* scandium zinc thallium carbide ScZnTlC2 in P-4m2: DFT (PBE) lattice constant a 3.921 Å, lattice constant c 5.561 Å, density 6.579 g/cm³, mean distance to the nearest neighbour 2.298 Å
* hcp Rh in P63/mmc, +0.5% uniaxial strain along [0001]: DFT (PBE) lattice constant a 2.720 Å, lattice constant c 4.407 Å, density 12.10 g/cm³, mean distance to the nearest neighbour 2.706 Å, shortest distance from Rh to its first shell of neighbours 2.706 Å, longest distance from Rh to its first shell of neighbours 2.720 Å [measured: unstrained Rh (fcc, Fm-3m): density 12.44 g/cm³ (293 K)]
* TaMoS4 in P-6m2, +2.4% biaxial strain in the (0001) plane: PBE+D3(BJ) lattice constant a 3.306 Å, lattice constant c 11.92 Å, density 5.963 g/cm³, mean distance to the nearest neighbour 2.453 Å, shortest distance from Ta to its first shell of neighbours 2.469 Å, longest distance from Ta to its first shell of neighbours 2.469 Å
* MoGeSi in I4mm: DFT (PBE) lattice constant a 3.278 Å, lattice constant c 8.085 Å, density 7.518 g/cm³, mean distance to the nearest neighbour 2.637 Å, shortest distance from Mo to its first shell of neighbours 2.643 Å, longest distance from Mo to its first shell of neighbours 2.772 Å
* HfTi3N4 in Cmmm: DFT (PBEsol) lattice constant a 6.055 Å, lattice constant b 8.580 Å, lattice constant c 3.040 Å, density 7.951 g/cm³, mean distance to the nearest neighbour 2.128 Å, shortest distance from Hf to its first shell of neighbours 2.180 Å
* Mo-Ag compound MoAg in Cmmm, +1% uniaxial strain along [001]: DFT (PBE) lattice constant a 3.328 Å, lattice constant b 4.151 Å, lattice constant c 4.790 Å, density 10.23 g/cm³, mean distance to the nearest neighbour 2.660 Å, shortest distance from Mo to its first shell of neighbours 2.660 Å
* rhombohedral LaGaO3 in R-3c, -0.75% biaxial strain in the (0001) plane: DFT (PBEsol) lattice constant a 5.485 Å, lattice constant c 13.34 Å, density 7.354 g/cm³, mean distance to the nearest neighbour 2.051 Å, shortest distance from Ga to its first shell of neighbours 1.967 Å, longest distance from Ga to its first shell of neighbours 1.967 Å [measured: unstrained LaGaO3 (R-3c): a = 5.543, c = 13.433 Å (diffraction); unstrained LaGaO3 (perovskite, Pnma): density 7.208 g/cm³ (from unit-cell volume)]
* cadmium manganese cobalt oxide Cd4Mn7CoO16 in P-4m2: PBE+U lattice constant a 6.432 Å, lattice constant c 8.282 Å
* CdSnSSe in P4/mmm, at 2 GPa: DFT (PBE) lattice constant a 4.074 Å, lattice constant c 5.637 Å, density 6.072 g/cm³, mean distance to the nearest neighbour 2.818 Å, shortest distance from Sn to its first shell of neighbours 2.818 Å, longest distance from Sn to its first shell of neighbours 2.881 Å
* strontium scandium hafnium oxide SrSc2HfO6 in Imm2, +1.5% biaxial strain in the (001) plane: DFT (PBEsol) lattice constant a 5.839 Å, lattice constant b 8.051 Å, lattice constant c 5.417 Å, density 5.895 g/cm³, mean distance to the nearest neighbour 2.067 Å, shortest distance from Hf to its first shell of neighbours 1.999 Å
* Al6Sb5As in Pm, -1.5% uniaxial strain along [100]: DFT (PBEsol) lattice constant a 7.342 Å, lattice constant b 4.331 Å, lattice constant c 10.56 Å, density 4.181 g/cm³, mean distance to the nearest neighbour 2.593 Å, shortest distance from Al to its first shell of neighbours 2.484 Å
* Al4Se3Te3 in P2/m: PBE+D3(BJ) lattice constant a 6.606 Å, lattice constant b 3.821 Å, lattice constant c 9.569 Å, density 5.106 g/cm³, mean distance to the nearest neighbour 2.587 Å, β of the conventional cell 101.5 °
* ordered TaAs0.5P0.5 in Imm2, -1% biaxial strain in the (001) plane: r2SCAN meta-GGA lattice constant a 3.331 Å, lattice constant b 3.368 Å, lattice constant c 11.69 Å, density 11.85 g/cm³, mean distance to the nearest neighbour 2.541 Å, shortest distance from P to its first shell of neighbours 2.518 Å
* 57R-silicon carbide: DFT (PBEsol) lattice constant a 3.081 Å, lattice constant c 143.6 Å, density 3.216 g/cm³, mean distance to the nearest neighbour 1.886 Å, shortest distance from Si to another atom 1.885 Å [measured: a = 3.08, c = 129 Å (51R); SiC (6H, P63mc): density 3210 kg/m³ (300 K)]
* dysprosium iron gallium germanide Dy2Fe3Ga2Ge3 in Ibam: DFT (PBE) lattice constant a 9.747 Å, lattice constant b 12.22 Å, lattice constant c 5.518 Å
* tantalum chromium carbide Ta2CrC3 in Immm, -1% biaxial strain in the (001) plane: DFT (PBEsol) lattice constant a 3.066 Å, lattice constant b 4.327 Å, lattice constant c 9.225 Å, density 12.21 g/cm³, mean distance to the nearest neighbour 2.142 Å, shortest distance from Ta to its first shell of neighbours 2.150 Å